| Formula | Symmetry | System | Functional | Remark | Calculated band gap [eV] | observed |
|---|---|---|---|---|---|---|
| C16H4Br4N4 | P-1 | - | r²SCAN+D3(BJ) | - | 1.61 | - |
| tetragonal YNbO4 | - | - | HSE06 | - | 5.45 | YNbO4 (monoclinic fergusonite, C2/c): band gap 4.55 eV (powder, UV-vis diffuse reflectance) |
| YScGe2O7 | C2 | - | HSE06 | - | 5.92 | - |
| trigonal GeSb4Te7 | - | - | rev-vdW-DF2 | doubtful: the gap is so narrow that the bands may be crossed or inverted | 0.10 | GeSb4Te7 (amorphous): optical gap 0.5 eV (film, optical transmission) |
| AgCuHgSnTe4 | I-4 | ε_[100] = -3%, uniaxial | HSE06 | - | 0.21 | - |
| C2Cl4N3As | Cmcm | - | HSE06+D3(BJ) | - | 4.23 | - |
| CuSiO3 | Pmma | (001) in-plane biaxial strain of -1.6% | r²SCAN+rVV10 | not the ground state | 1.29 | unstrained CuSiO3 (dehydrated dioptase, R-3): band gap 3.52 eV (powder, 300 K, UV-VIS reflectance) |
| Hg3AsCl3 | Pm | - | DD-RSH-CAM | - | 1.73 | - |
| Sc2TlInSe4 | P2/m | - | r²SCANh | - | 1.01 | - |
| GaAl4Sb5 | I-4m2 | - | DSH | - | 1.60 | Al0.8Ga0.2Sb (alloy, F-43m): band gap 1.49 eV (300 K, cast ingot, p-type 8.6e17 to 2.8e18 cm-3, optical) |
| LaIrFeB2 | I-4m2 | using the ScIrFeB2 cell parameters | HISS | - | 0.00 | - |
| ThCuPO | P4/nmm | (110) in-plane biaxial strain of +1% | GAM | - | 0.00 | - |
| Mg3CdTi4N8 | P1 | - | HSE06 | - | 3.22 | - |
| Cr3MnSe8 | R-3m | -4.5% equibiaxial strain in (0001), other strain components zero | PBEsol+DMFT | - | 0.00 | - |
| CsFeO6I | P312 | at 5 GPa | PBEsol+U | - | 0.00 | - |
| Ge2SSe | Pmn2_1 | (010) in-plane biaxial strain of +0.8% | GW (G0W0 from PBE) | - | 1.44 | unstrained Ge2SSe (alloy, Pnma): band gap 1.28 eV (optical absorption) |
| Ag3P11 | Cm | (100) in-plane biaxial strain of -1% | HSE06 | - | 1.44 | - |
| zinc-blende InP | F-43m | +2.25% shear strain between [001] and [110] | r²SCANh | - | 1.51 | unstrained InP (cubic (-43m), F-43m): band gap 1.35 eV |
| Pb2AlNbO6 | Fm-3m | - | PBEsol | - | 2.50 | - |
| CrB-type MoB | - | ε_[010] = +0.8%, uniaxial | PBEsol | - | 0.00 | unstrained MoB (β, Cmcm): band gap 0 eV (metallic, no gap) |
| TiTaNb | P3m1 | - | HSE06 | - | 0.00 | - |
| Ag3CoCu6Al2 | Cm | - | HSE06 | - | 0.00 | - |
| KRuO3 | P2_1/m | - | PBEsol | - | 0.00 | - |
| Ga2B2P3Sb | R3m | using the Al2B2P3Sb cell parameters | LAK | - | 1.08 | - |